First-principles data

GeInSbSe (P3m1, trigonal) / LDA / bulk modulus K 35 GPa
intermetallic LaZnAl (Ima2, orthorhombic) / vdW-DF2 (remark: doubtful: it includes the strain energy of another functional's geometry) / formation energy per atom -0.45 eV/atom
BaHfAs$_2$O$_8$ (C2/m, monoclinic) / GW (G0W0@r²SCAN) / theoretical direct band gap 7.028 eV
rhombohedral KNbO3 (R3m), +1.5% uniaxial strain along [1-100], other dimensions held / r2SCAN / lowest optical phonon frequency at Γ (imaginary shown as negative) 172.5 1/cm / ⟨ε$_∞$⟩ 4.780 / long-wavelength index of refraction (isotropic average) 2.186; vs experimental value: unstrained KNbO3 (Amm2): electronic permittivity = 4.69; unstrained KNbO3 (amorphous): refractive index = 2.119 (barrier layer amorphised by He ion implantation, waveguide mode profiling)
scandium manganese silicide (ScMn$_2$Si$_2$) (I4/mmm, tetragonal) / optB88-vdW+U / N(E) within ~0.2 eV of E$_F$ 0.577 states/eV per atom / DOS spin polarization near E$_F$ 16.63 % / largest atomic spin magnetic moment 1.738 μ_B
GeSi$_3$ (Cc, monoclinic), -3% uniaxial strain parallel to [100] / r2SCAN / N(E) within ~0.2 eV of E$_F$ 0.090 states/eV per atom / strain energy 8.996 meV/atom / σ$_{uniaxial}$ (tensile > 0) -5.061 GPa
MgSO$_4$ (Pmn2$_1$, orthorhombic) / PBEsol / volume per atom 10.8 Å³ per atom; vs experimental value: MgSO4 (Pnma): volume = 11.35 Å³/atom (diffraction)
intermetallic HfPb$_2$ (Cmcm, orthorhombic) / HSE06 / bulk modulus K 80 GPa
intermetallic Be$_4$ZrTi (Immm, orthorhombic), (001) plane strained biaxially by +1%, remaining dimensions unchanged / HSE06 / lowest optical phonon frequency at Γ (imaginary shown as negative) 103.7 1/cm
BaCuZnGa (R3m) / HSE06 / lowest optical phonon frequency at Γ (imaginary shown as negative) 57.81 1/cm
Sc6Co3In2Ga (Cmmm) / PBEsol / magnetic moment 0.14 μ_B/atom
yttrium germanide (YGe$_3$) (Cmcm, orthorhombic), uniaxial ε_[010] = +2%, ε$_⊥$ = 0 / r2SCAN (remark: without LO-TO splitting) / highest optical phonon frequency at Γ 245 1/cm